compound; symmetry; case; experimental value; theory; remark; atomic volume [Å^3/atom]
NbWN₂Cl₂; Cm, #8; biaxially strained by -1.2% in the (100) plane; -; vdW-DF-C09; -; 14.4
SiC; Pnnm, #58; -; SiC (R3m): volume 10.35 Å³/atom (diffraction); revPBE+D3(BJ); -; 10.6
ScGa3C; Pm-3m; -; -; PET-OMat-S (machine-learned potential); -; 16.8
MnZnSn₂O₆; R3, #146; -; -; rigid-ion Morse (force field); -; 11.7
ordered PbHf₀.₅Ti₀.₅O₃; Amm2, #38; -; -; SevenNet-l3i5 (machine-learned potential); -; 13.9
KCuBrI; R3m, #160; at a pressure of 1.5 GPa; -; DFT (PBE); -; 29.4
ordered Si₀.₅Ge₀.₅; P3m1, #156; at a pressure of 1 GPa; -; DFT (PBE); -; 21.8
ordered LaSbTe₀.₅Se₀.₅; P2₁/m, #11; at a pressure of 3 GPa; -; CHGNet 0.3.0 (machine-learned potential); -; 28.8
Zr₂NiAuIn; Cmmm, #65; -; -; revPBE; -; 19.4
Sc₂GaAl₃N₆; Cm, #8; -; -; SevenNet-l3i5 (machine-learned potential); -; 12.1
ordered Hf₀.₅Ti₀.₅O₂; Cm, #8; +2% uniaxial strain parallel to [010]; -; PET-OMat-S (machine-learned potential); -; 13.7
ordered SnS₀.₅Se₀.₅; Pmm2, #25; -1% uniaxial strain parallel to [010]; -; PET-OMat-S (machine-learned potential); -; 26.6
ordered AlP₀.₅As₀.₅; P3m1, #156; -; -; DFT (PBE); -; 22.2
Pb₃ZrTi₂O₉; Pmm2, #25; -; -; SevenNet-l3i5 (machine-learned potential); doubtful: it relaxed to a cell whose proportions differ from the given one's by over 8%; 14.5
HgTi₃; Pm3̄m, #221; -; volume 18.07 Å³/atom (diffraction); DFT-LDA; -; 16.4
Zr₂WVO₈; Cmmm, #65; biaxially strained by -1.5% in the (001) plane; -; r2SCAN meta-GGA; -; 11.8
rhombohedral Sb; R3̄m, #166; -; volume 30.14 Å³/atom (diffraction); r2SCAN meta-GGA; -; 31.6
TiNbCN; Cm, #8; biaxially strained by +0.75% in the (001) plane; -; PET-MAD-S 1.6 (machine-learned potential); -; 10.6
Cu₂Cd₂N; P4/mmm, #123; -; -; DFT (PBE); -; 16.3
WRu₂IrO₈; Imm2, #44; at a pressure of 10 GPa; -; DFT (PBEsol); -; 10.3
TiYSc₂O₆; R32, #155; at a pressure of 15 GPa; -; DFT (PBE); -; 11.3
rocksalt AgBr; -; -; volume 24.04 Å³/atom (diffraction); DFT-LDA; -; 21.8
Ga₅N₂As₃; Imm2, #44; at a pressure of 6 GPa; -; DFT (PBEsol); -; 16.4
SiO₂; Cmce, #64; -; SiO2 (P3221): volume 12.58 Å³/atom (298 K, diffraction); non-SCC DFTB (tight binding); -; 16.5